Computed values

r2SCAN+SOC run on Mo2Nb3W2 [R-3m, No. 166] finished: average volume per atom = 16.6 A^3/atom
LDA+U run on LaNaS2 [R-3m, No. 166] finished: average volume per atom = 23.9 A^3/atom
r2SCAN+D3(BJ) run on AlCCl4CuO [P-1, No. 2], +0.5% uniaxial strain along [100] finished: average volume per atom = 23.0 A^3/atom [expt.: unstrained AlCCl4CuO (P-1): volume 24.41 Å³/atom (298 K, diffraction)]
PBEsol run on AlInN2 [P3m1, No. 156], -0.75% uniaxial strain along [0001] finished: average volume per atom = 12.8 A^3/atom
r2SCAN run on Al4BaGe2Si [P4/mmm, No. 123] finished: average volume per atom = 21.9 A^3/atom
mBEEF run on MoRu9Ti2 [P-3m1, No. 164] finished: average volume per atom = 13.8 A^3/atom
SG4 run on Ga3Ge2O14Pb3Sb [P321, No. 150] finished: average volume per atom = 13.8 A^3/atom
r2SCAN run on InBPSb [Pmm2] finished: average volume per atom = 21.4 A^3/atom
HSE06 run on MgBeZn2Te4 [R3m] finished: average volume per atom = 28.4 A^3/atom
HSE06 run on CoIn2Ir3Zr2 [C222, No. 21], +3% biaxial strain in the (010) plane finished: average volume per atom = 16.9 A^3/atom
PET-MAD-S 1.6 (machine-learned potential) run on AlLiSe2 [P-3m1, No. 164] finished: average volume per atom = 18.7 A^3/atom
r2SCAN run on α2-GaTi3 finished: average volume per atom = 16.2 A^3/atom [expt.: volume 16.54 Å³/atom (diffraction)]
r2SCAN run on AuIn2Pd3 [Amm2, No. 38] finished: average volume per atom = 17.0 A^3/atom
r2SCAN run on Cd2Se3Zn [I-4m2, No. 119], at 6 GPa finished: average volume per atom = 24.5 A^3/atom
HSE06 run on Co2P2Zr [I4/mmm, No. 139] finished: average volume per atom = 12.5 A^3/atom
PET-OMat-S+D3(BJ) (machine-learned potential) run on As2Cd2CsNa [P-3m1, No. 164] (remark: doubtful: it relaxed to a cell whose proportions differ from the given one's by over 8%) finished: average volume per atom = 27.4 A^3/atom